Simulation summary

L10 FeNi
functional: DFT-PBE
cell volume per atom: 11.3 Å3/atom
experiment: volume = 11.49 Å³/atom (diffraction)

Zr-Cu-In-Bi compound ZrCuInBi (P4/nmm)
functional: DFT-PBE
cell volume per atom: 21.3 Å3/atom

K2Bi3Pb (R-3m)
functional: DFT-PBEsol
cell volume per atom: 34.9 Å3/atom

BiSb₅Ni₆ (R32)
functional: SevenNet-l3i5 (machine-learned potential)
cell volume per atom: 17.9 Å3/atom

SrLa (P-6m2)
functional: PET-MAD-S 1.6 (machine-learned potential)
cell volume per atom: 42.6 Å3/atom

PdPtSi₂ (palladium platinum silicide) (Pmc2₁)
functional: DFT (LDA)
cell volume per atom: 14.6 Å3/atom

ordered InSb₀.₇₅As₀.₂₅ (P-43m)
functional: DFT-PBE
cell volume per atom: 35.1 Å3/atom

K3GaCl6 (Fm-3m)
functional: PET-OMat-S (machine-learned potential)
cell volume per atom: 30.6 Å3/atom

MoO3-II (P21/m)
functional: vdW-DF2
cell volume per atom: 13.8 Å3/atom
experiment: MoO3 (Pnma): volume = 12.69 Å³/atom (diffraction)

CaPbB4C4 (I422)
functional: DFT-PBE
cell volume per atom: 11.7 Å3/atom

AsVO₄ (Cmcm)
functional: DFT-PBE
cell volume per atom: 12.1 Å3/atom

ZrBr (zirconium bromide) (R-3m)
functional: rev-vdW-DF2
cell volume per atom: 25.2 Å3/atom
experiment: volume = 24.86 Å³/atom (diffraction)